Stillinger-Weber (force field) run on cadmium mercury telluride (CdHgTe2) (P3m1, #156) finished: incompressibility = 42 GPa
r2SCAN meta-GGA run on Al2B2O7Sr (R32, #155), on the lattice of BaAl2B2O7 finished: conduction-band effective mass = 0.53 mₑ
DFT (PBE) run on Al2AsGaP2 (Cm, #8), +1% biaxial strain in the (001) plane finished: strain energy per atom = 2.265 meV atom⁻¹, average in-plane stress (σxx + σyy)/2 (tensile > 0) = 1.688 GPa
rVV10 run on indium telluride (InTe) (Fm-3m, #225) finished: formation energy per atom = -0.3 eV atom⁻¹ [experimental value: InTe (I4/mcm): formation enthalpy -17.2 kcal/mol, or -0.373 eV/atom (298 K)]
SevenNet-l3i5 (machine-learned potential) run on hexagonal La2O3 (P-3m1, #164) finished: incompressibility = 112 GPa [experimental value: bulk modulus 113 GPa (powder, high-pressure equation of state)]
non-SCC DFTB (tight binding) run on beta-N4Si3 (P63/m, #176), -2.4% biaxial strain in the (0001) plane finished: strain energy per atom = 23.97 meV atom⁻¹, average in-plane stress (σxx + σyy)/2 (tensile > 0) = -15.61 GPa
DFT (PBEsol) run on NaIn3 (Pm-3m) (remark: doubtful: the k-mesh, or the interpolation on it, may be too coarse) finished: DOS near EF (about ±0.2 eV) = 0.499 states/eV per atom
PBE+D2 run on CNNbV (R3m, #160) finished: DOS near EF (about ±0.2 eV) = 0.435 states/eV per atom, average electron speed at the Fermi level = 4.500 10⁵ m/s
r2SCAN meta-GGA run on cadmium tin oxide (CdSn3O4), two-dimensional (2D) nanosheet, on the lattice of MgSn3O4 (remark: doubtful) finished: E_vac − E_CBM = 4.1 eV
MACE-MPA-0 (machine-learned potential) run on GaBN2 (P3m1) finished: G_VRH = 79.29 GPa, Hill-averaged Young's modulus = 209.7 GPa, elastic stiffness coefficient c11 = 290.4 GPa, elastic stiffness coefficient c12 = 169.3 GPa, elastic stiffness coefficient c13 = 95.11 GPa, elastic stiffness coefficient c33 = 482.2 GPa
rev-vdW-DF2 run on tin molybdenum telluride (SnMoTe4) (P3m1, #156) finished: DOS near EF (about ±0.2 eV) = 0.637 states/eV per atom
DFT-LDA run on BAl5N5P (P3m1), +2.4% uniaxial strain along [0001] finished: calculated min. direct gap = 1.310 eV